DFT results

When an O atom (bonded to 3 Al at 1.75 to 1.85 Å; 7.1 Å into the amorphous Al2O3 from the interface) in a stack of Al2O3 on (001) silicon is calculated with hybrid DFT (HSE06) (remark: one small model of the interface), the ground-state intrinsic atomic orbital charge q_IAO of O is -0.91 e.

We ran PBE0-D3(BJ)//ωB97X-D3(BJ) on e + TeCl → Te+ + Cl- + e (ion-pair production, gas phase) (remark: not checked against measurements) and found that its 0 K thermochemical threshold energy is 8.19 eV.

We ran DFT (r2SCAN) on an O atom (bonded to 1 In, 2 Ga and 1 Zn; 2.49 Å from the defect) at an O vacancy holding one H (charge -1; as H on metal; the missing O was bonded to 2 Ga and 1 Zn; nearest metals In at 2.0 Å, In at 2.1 Å, In at 2.4 Å, Ga at 2.8 Å and Ga at 3.5 Å) in amorphous form of InGaZnO4 (remark: such values missed their lab check; a learned potential made the glass; it may ionize in a larger cell; metals trap two of the electrons, and in HSE06 such forms are almost never as stable as charge +1) and found that its nuclear quadrupole coupling constant C_Q of ¹⁷O is 1.62 MHz and its asymmetry η_Q of the quadrupole coupling tensor is 0.64.

We ran r2SCAN+rVV10 on the band of the O-H stretch of weakly hydrogen-bonded OH bonded to Hf (one mode per cell) at the reacting site before the step (O)2HfCl2* + H2O → (O)2HfCl(OH)* + HCl (earlier: HfCl4 binds at O-H and loses Cl as HCl, then the grafted group loses Cl as HCl to another O-H) on hydroxylated monoclinic HfO2(-111) with terminal and bridging OH densities of 2.3 and 2.3 nm⁻² respectively (1.3 nm² cell) (remark: such values missed their lab check in r2SCAN+rVV10; rough for a hydrogen-bonded group) and found that its band position with Morse anharmonic correction is 3544 cm⁻¹.

We ran CCSD(T)//ωB97X-D3(BJ) on the gas-phase dissociative electron attachment e⁻ + ScO(OH) → ScO + OH⁻ (remark: not checked against measurements) and found that its 0 K thermochemical threshold energy is 2.99 eV.

We ran DFT (r2SCAN) on the intrinsic stacking fault on (111) in Au in Fm-3m (under 3% compressive strain along the plane's normal, counting the work against that constant stress) (remark: not checked against measurements) and found that its planar fault energy is 61.3 mJ/m².

When one CH4 molecule in amorphous Si44N62H26 (a model of SiN:H at 20 at.% H concentration) (at one cell's lowest site, centred 2.1 Å from the nearest atom of the undisturbed glass, closest contact H to H 1.76 Å) is calculated with r2SCAN on r2SCAN+rVV10 geometries (remark: not checked against measurements; the glass is a bond-switching model), the insertion energy (from the gas phase, negative when bound) is 0.62 eV.

When the reaction Ru(CH2CHCHCH2)(CO)3(g) + 11/2 O2(g) → Ru(s) + 4 CO2(g) + 3 CO(g) + 3 H2O(g) is calculated with r2SCAN+rVV10//rev-vdW-DF2 (remark: this method missed its lab check, putting depositions too far uphill), the electronic reaction energy ΔE_r is -20.35 eV, the reaction free energy at 200 °C with each gas at 1 bar is -22.59 eV, the reaction free energy at 300 °C with each gas at 1 bar is -23.05 eV and the reaction free energy at 400 °C with each gas at 1 bar is -23.52 eV.

When TiCl4 adsorbed on a fluorinated α-Al2O3(1-102) surface bearing 8.2 terminal F/nm² and 8.2 bridging F/nm² (coverage 0.82 per nm², intact) is calculated with r2SCAN+rVV10 (remark: the surface is metastable, as it has a lower form; at best metastable, as a reacted form is lower in r2SCAN+rVV10; a bond of the surface opens), the shortest bond from adsorbate Cl to surface Al is 2.17 Å, the shortest bond from adsorbate Ti to surface F is 2.05 Å and the largest Δd(Ti-Cl) on adsorption is 0.356 Å.

We ran DFT (PBEsol) on Zr:HfO2, tetragonal P42/nmc, 25% cation-site substitution, dopants ordered into adjacent cation planes in turn perpendicular to the polar-phase c axis (stress-free, Hf24Zr8O64 cell) and found that its smallest pseudocubic lattice constant is 5.050 Å, its intermediate-length cell edge in the pseudocubic setting is 5.051 Å and its pseudocubic long-axis length is 5.171 Å.

We ran r2SCAN+rVV10 on SiCl2 adsorbed on OH-terminated amorphous SiO2 (4.1 OH nm⁻²) (coverage 0.69 per nm², intact) (remark: this method missed its lab check; one small patch, and a learned potential made the glass; the surface is metastable, as it has a lower form; at best metastable, as a reacted form is lower in r2SCAN+rVV10) and found that its E_ads (negative for stable adsorption) is -1.04 eV.

We ran DFT (r2SCAN) on the (332)[1-10] symmetric tilt grain boundary in C11b WSi2 and found that its minimum Si–Si separation is 2.39 Å, its d_min(Si-W) is 2.39 Å and its minimum W–W separation is 3.11 Å.

We ran r2SCAN+rVV10 on Ni substituting for Si at the coincidence interface of Pnma NiSi(010) with two sheets of graphene (substituting for Si 1.6 Å from the interface plane, one antisite atom per 1.13 nm², matched at 4:21 surface cells, rotated by 12.6°, graphene strained by 2.4% and 1%) (remark: not checked against measurements; an idealized interface, with no sites tried inside the graphene) and found that its energy of the segregated solute minus that of the solute on a substitutional site in bulk NiSi is -1.05 eV.

We ran LC-ωPBE-D3(BJ)/SMD//B3LYP-D4 on the aqueous cleavage of the Si-N bond of SiF3-N(SiH3)2 (a cluster model of silicon nitride) by water (helped by NH4⁺) (3 further explicit waters, etchant at 1 mol/L, an alternative to the lowest path found, associative path) (remark: this method missed its lab check; ωB97M-V's Si-N barriers are far below those from measured etch rates) and found that its ΔG‡(25 °C, largest rise from reactants or any earlier minimum) is 42.0 kJ mol⁻¹.

When monoclinic (P21/c) ZrO2 with Cr on 6.25% of the cation sites and compensating vacancies on 1.56% of the O sites (stress-free, one quasi-random Zr30Cr2O63 cell) is calculated with r2SCAN+rVV10 (remark: not checked against measurements), the bulk modulus K (VRH) is 190 GPa and the VRH shear modulus is 87 GPa.

We ran DFT (LDA) on HfO2 with the monoclinic P21/c structure and dual cation substitution by Ga (12.5%) and Ta (12.5%) (stress-free, one quasi-random Hf24Ga4Ta4O64 cell) (remark: not checked against measurements) and found that its smallest pseudocubic lattice constant is 5.010 Å, its intermediate-length cell edge in the pseudocubic setting is 5.063 Å and its pseudocubic long-axis length is 5.217 Å.

When CaNi2Si (P63/mmc) is measured, a = 4.004, c = 9.886 Å. When hexagonal CaNi2Si in P63/mmc is calculated with DFT (PBEsol), the length of lattice vector a is 3.9483 Å and the cell length c is 9.7305 Å.

When BH3 adsorbed on Mo(110) precovered with 2.9 (CH3)3CN per nm² (1.75 nm² cell) is calculated with optB88-vdW//rev-vdW-DF2 (remark: the same calculation in rev-vdW-DF2 missed its lab check on clean surfaces), the adsorption energy (negative values indicate binding) is -2.73 eV.

When an O atom (bonded to 1 Ga and 3 Zn; 3.95 Å from the defect) at interstitial H (charge +1; as a hydroxyl; nearest metals Zn at 2.4 Å, Zn at 2.5 Å, Zn at 2.7 Å, Ga at 2.9 Å and In at 2.9 Å) in amorphous In-Ga-Zn oxide (In:Ga:Zn = 1:3:6) is calculated with LAK on r2SCAN geometries (remark: such values missed their lab check; a learned potential made the glass), the nuclear quadrupole coupling constant C_Q of ¹⁷O is 3.09 MHz.

We ran HSE06 on r2SCAN geometries on an O atom (bonded to 4 In at 2.18 to 2.26 Å) in amorphous form of In2O3 (defect-free, quenched sample 1) (remark: such values missed their lab check; a learned potential made the glass; the sign means little, as η is near 1) and found that its nuclear quadrupole coupling constant C_Q of ¹⁷O is 1.90 MHz.

When a suspended 1.27 nm diameter [111]-oriented nanowire of cubic AlNi in Pm-3m (54 atoms per repeat, as Al27Ni27) is calculated with DFT (r2SCAN) (remark: not checked against measurements), the energy per atom relative to the bulk crystal at 0 K is 0.470 eV/atom and the surface excess energy based on nominal area at 0 K is 2.05 J m⁻².

We ran PBEsol on r2SCAN+rVV10 geometries on an M-phase (P21/c) Hf0.5Zr0.5O2 (-111) film with 6 layers of metal ions and vacuum on both sides (Hf and Zr in alternate planes, bare, doped with 2 N for O and 1 O vacancy per 44 Å² cell, dopants in the second cation layer) (remark: not checked against measurements; includes a move of the O vacancy to the surface) and found that its energy of solution of nitrogen from NH3, releasing H2O is 2.507 eV per N and its doping-induced change in the vacuum level difference (dopant-side surface minus opposite surface) is -0.52 eV.

When an In atom (bonded to 5 O; 3.78 Å from the defect) at an O vacancy holding one H (charge +1; as H on metal; the missing O was bonded to 1 In, 1 Ga and 1 Zn; nearest metals Ga at 1.8 Å, In at 2.3 Å, Zn at 2.6 Å, Ga at 3.3 Å and Zn at 3.5 Å) in amorphous In-Ga-Zn-O (In:Ga:Zn = 2:1:1) is calculated with DFT (r2SCAN) (remark: such values missed their lab check, which had only other elements; a learned potential made the glass), the nuclear quadrupole interaction constant C_Q(¹¹⁵In) is 185 MHz and the asymmetry η_Q of the quadrupole coupling tensor is 0.45.

When the gas-phase dissociative ionization e⁻ + SiMe2(OSiMe3)2 → CH3Si(O)(CH3)OSi(CH3)3⁺ (rearranged) + SiMe3 + 2 e⁻ (parent molecule: octamethyltrisiloxane) is calculated with ωB97M-V//ωB97X-D3(BJ) (remark: not checked against measurements), the 0 K thermochemical threshold energy is 11.70 eV.

When a single tungsten atom on the (111) face of palladium is calculated with transition-state theory on r2SCAN+rVV10 with PBEsol's prefactor (remark: this method missed its lab check on barriers; the slab's magnetism may be an artefact), the jump rate per path along the easiest diffusion direction at 25 °C is 8.5e+10 s⁻¹.

We ran HSE06-D3(BJ)//r2SCAN+rVV10 on the etch step (*Si)3Si• + FNO(g) → (*Si)3SiF + NO(g) (the dangling bond taking F from FNO) on Si(111), with one H on each top Si atom (1.15 nm² cell) (remark: this method missed its lab check on barriers; no saddle was found; other bonds change too; semilocal DFT tends to lower or remove radicals' barriers) and found that its max(E_later − E_earlier) over all pairs of states on the reaction pathway, desorption included is 0.48 eV.

We ran RPBE on rescaled r2SCAN geometries on an I interstitial (I_{i}) in cubic Al3Sc in Pm-3m (I takes a site of Al and pushes that atom out, under 1 bar each of HI and H2, if no compound forms) (remark: not checked against measurements; the small cell strains the interstitial, raising its energy) and found that its log₁₀ c_eq (dissolved I atoms per host atom, T = 100 °C) is -79.0, its log₁₀ c_eq (dissolved I atoms per host atom, T = 400 °C) is -45.9 and its log₁₀ c_eq (dissolved I atoms per host atom, T = 800 °C) is -30.5.

When a C atom (bonded to 1 H at 1.08 Å and 3 Si at 1.85 to 1.89 Å; bonded to the added H; 2.2 Å into the 4H-SiC from the interface) at a Si vacancy with added 4 H (charge 0; 1.9 Å into the 4H-SiC from the interface) in a stack of nitrided SiO2/4H-SiC(11-20) is calculated with hybrid DFT (HSE06) (remark: one small model of the interface), the ground-state intrinsic atomic orbital charge q_IAO of C is -1.02 e.

When a single Cu adatom on one layer of pseudomorphic Mo on W(110) is calculated with r2SCAN+rVV10 (remark: the added element's arrangement is assumed), the closest Mo separation at the energetically most favourable adsorption site is 2.50 Å, the perpendicular height over the clean surface's highest atom, in the most favorable site is 1.89 Å, the QTAIM (Bader) charge at the minimum-energy site is -0.28 e and the abs(m_s) of the adatom from Hirshfeld partitioning, lowest-energy adsorption site is 0.00 μ_B.

When H at an interstitial site in amorphous Ga-Zn oxide (Ga:Zn = 1:1 at. ratio) (162-atom sample no. 1) is calculated with HSE06 + transition-state theory with r2SCAN prefactors (remark: a learned potential made the glass; the activation energy is too high, to judge by measurements), the E_a of defect diffusion in charge state +1, 100–400 °C is 1.30 eV and the log₁₀(D₀ / cm² s⁻¹) for charge state +1, 100–400 °C is -0.5.

When SiHCl3/OH:4H-SiC(0001), with each top-layer Si bonded to a single OH (coverage 1.02 per nm², intact) is calculated with ωB97M-V//r2SCAN+rVV10 (remark: not checked against measurements; an idealized termination), the E_ads (negative for stable adsorption) is -0.40 eV.

When gaseous GeMe2(NMe2)2 is calculated with PBE0-D3(BJ), the dipole moment is 0.95 D, the energy of the highest-lying occupied molecular orbital is -5.84 eV, the calculated ε_LUMO − ε_HOMO is 5.55 eV, the zero-point energy (ZPE) is 623.6 kJ mol⁻¹, the standard molar entropy at 298 K is 493 J/(mol K) and the harmonic wavenumber of the strongest infrared band is 2943 cm⁻¹.